1. Ni-Ti-Cu-Al compound Ni2Ti3Cu3Al2 [Pm]: r²SCAN (remark: doubtful: the result may have an error that comes from the set-up or the analysis) mean distance from the Ti site to its first shell of neighbours 2.720 Å
2. Bi2Au3La3AsH3 [R3]: r²SCAN hole mass (harmonic mean over directions) 0.215 m_e, shear modulus (Hill average) 36.01 GPa, Young's modulus (Hill average) 92.37 GPa, elastic constant C11 138.2 GPa, elastic constant C12 53.12 GPa
3. AuTlI4 (gold thallium iodide) [C2/m]: SCAN (remark: doubtful: it includes the strain energy of another functional's geometry) formation energy -0.48 eV per atom
4. iron monoaluminide [R-3m]: v2-sregTM (remark: not the ground state) density of states within about 0.2 eV of the Fermi level 0.501 states/eV per atom, mean Fermi velocity 4.941 10⁵ m/s, spin polarisation near the Fermi level -36.15 %, largest spin moment on one atom 2.179 μB [measured: FeAl (Pm-3m): ordered moment 0 μB (for Fe)]
5. BaPbRhGe2 [I4mm]: vdW-DF2 volume 27.2 Å³ per atom
6. CdHg3S4 (cadmium mercury sulfide) [I-42m]: r²SCAN volume 26.0 Å³ per atom
7. aluminum tetraoxycarbide [Cmc21], +1% uniaxial deformation along [100]: LDA calculated band gap 3.78 eV
8. Fe5Si7 [I4mm], -2% biaxial strain in the (001) plane: SevenNet-l3i5 (machine-learned potential) volume 12.4 Å³ per atom